| compound | symmetry | theory | volume [Å³/atom] | experimental value |
|---|---|---|---|---|
| Ni2SbTe2 | P6_3/mmc | r²SCAN | 22 | volume = 20.75 Å³/atom (diffraction) |
| ThZn2C2 | P-3m1 | HSE06+D3 | 14 | - |